Computed values

C₂H₂KN₉ in P2₁/c; r2SCAN+rVV10; elastic constant C46 0.1 GPa
F₆OSn₄ in P2₁2₁2₁; hybrid DFT (HSE06); calculated Eg (direct) 4.41 eV; calculated band gap including spin-orbit coupling 3.93 eV; calculated SOC-corrected minimum direct gap 4.38 eV
Y4ZnAl3 in P4/mmm; DFT (r2SCAN); unscreened plasma energy of the conduction electrons 3.38 eV; unscreened plasma energy (minimum over polarisation directions) 3.01 eV; first (lowest) plasmon energy 13.41 eV; localized surface plasmon resonance quality factor −ε1/ε2 at 633 nm 0.06; αs (opaque sample) 43 %; fraction of daylight transmitted by a 10-nm-thick film 18 %
NiSc₃Te₂Zr₃ in P-62m; DFT (r2SCAN); electronic DOS at the Fermi energy 0.71 per eV per atom
FeGe₂LiO₆ in C2/c; r2SCAN+U; formation energy relative to the convex hull 16 meV/atom; calculated density 4.43 g/cm3
CaMg30FeO32 in P4/mmm; r2SCAN+U; conduction-band effective mass 2.40 mₑ
CCl₈Si₃ in P-1; r2SCAN+rVV10; conduction-band effective mass 1.70 mₑ
BaMg₂O₈V₂ in I4₁/acd; DFT (r2SCAN); volume 12.5 Å³ per atom [measured: volume 12.55 Å³/atom (diffraction)]
AuF₆Rb in R-3; DFT (r2SCAN); conduction-band effective mass 9.50 mₑ
MgMn2Pd9 in P4/mmm; DFT (r2SCAN); volume 15.0 Å³ per atom
Pd₃YZn₉ in C2/m; DFT (r2SCAN); plasma energy 4.38 eV; RMS Fermi velocity 5.63 ×10⁵ m/s; interconnect figure of merit ρλ 15.8 ×10⁻¹⁶ Ω m²; lowest plasma frequency ωp 3.92 eV; ωp,max 4.78 eV; product of resistivity and electron mean free path along the most favourable axis 13.9 ×10⁻¹⁶ Ω m²
H₅Li₄Rh in I4/mmm; DFT (r2SCAN); elastic constant C11 77.4 GPa; elastic constant C12 23.6 GPa; elastic constant C13 36.7 GPa; elastic constant C33 118 GPa; elastic constant C44 47.6 GPa; elastic constant C66 34.1 GPa